At the PBE level, Sr2MgIrO6 (Fm-3m) (under biaxial strain of -1% in the (111) plane) shows a V/N of 12.4 Å³/atom.
At the LAK level, Ba2ZrSnO6 (P4/mmm) (under biaxial strain of +1.2% in the (110) plane) shows a V/N of 15.0 Å³/atom.
In experiments on LiNbS2 (P63/mmc), the volume is 15.49 Å³/atom (diffraction). At the PBE level, LiNbS2 (P-6m2) shows a V/N of 16.4 Å³/atom.
At the PBE level, CuGe3Te4 (Cmmm) (at 6 GPa) shows a V/N of 23.0 Å³/atom.
As measured, unstrained CuAl2 (I4/mcm) has a volume of 14.96 Å³/atom (diffraction). At the r²SCAN level, CuAl2 (I4/mmm) (+2.4% biaxial strain in the (001) plane) shows a V/N of 14.6 Å³/atom.
According to rev-vdW-DF2, SnCdSSe (Pm) (under biaxial strain of -3% in the (001) plane) has a V/N of 23.1 Å³/atom.
At the r²SCAN level, Ca3BN2Br3 (R32) (under biaxial strain of +2% in the (0001) plane) shows a V/N of 25.4 Å³/atom.
At the PET-OMAD-S+D3(BJ) (machine-learned potential) level, In2NAs (Pmm2) shows a V/N of 20.6 Å³/atom.
As measured, Nb (Im-3m) has a volume of 18.56 Å³/atom (diffraction). According to PBEsol, omega-Nb has a V/N of 17.8 Å³/atom.
According to PBE+D3(BJ), TiZr2TaSe8 (C2/m) (under biaxial strain of -0.75% in the (100) plane) has a V/N of 22.2 Å³/atom.
According to r²SCAN, PdNiSi (P3m1) (remark: doubtful: it relaxed to a cell whose proportions differ from the given one's by over 8%) has a V/N of 13.2 Å³/atom.
In experiments on unstrained CrPS4 (C2), the volume is 20.16 Å³/atom (diffraction). According to LDA, CrPS4 (C2/m) (-0.75% biaxial strain in the (001) plane) has a V/N of 18.6 Å³/atom.